| Formula | Symmetry | System | Theory | Remark | Result | measured |
|---|---|---|---|---|---|---|
| matlockite-type BaFI | P4/nmm | -1.5% [110] uniaxial strain | DFT-r2SCAN | - | frequency of the lowest Γ-point optical mode (negative values denote imaginary frequencies) 63.70 cm⁻¹; average high-frequency dielectric constant 3.467; n_avg (long-wavelength limit, mean over directions) 1.862 | - |
| TiHfSi2 | P21/m | -1.6% [100] uniaxial strain | DFT-PBE | - | distance from titanium to the furthest atom in its first coordination sphere 2.824 Å; strain averaged over the two transverse directions 0.377 % | - |
| NiCoFe6 | Amm2 | - | EAM (force field) | without LO-TO splitting | maximum zone-center phonon frequency (no LO-TO splitting) 317 cm⁻¹ | - |
| NbLaO4 | P-4m2 | - | GW (G0W0 from PBE) | - | computed bandgap 2.30 eV | NbLaO4 (monoclinic fergusonite, C2/c): band gap 4.35 eV (powder, UV-vis diffuse reflectance) |
| CaPI | Fmmm | - | PET-OMat-S (machine-learned potential) | - | formation energy per atom -0.80 eV per atom | - |
| Nb4BPS2 | P-3m1 | - | DFT-PBE | - | cell parameter a 3.342 Å; unit-cell parameter c 12.45 Å; density 6.584 g cm⁻³; avg. NN distance rNN 2.435 Å | - |
| CuLaGe | P63/mmc | constrained to the LaCuSn lattice | DFT-PBEsol | - | avg. NN distance rNN 2.850 Å; avg. NN distance at the Ge site (3 neighbors) 2.620 Å | - |
| ZnCl2 | R-3m | - | DFT (LDA) | doubtful | hole effective mass mh* harmonically averaged over directions 1.670 m_0 | - |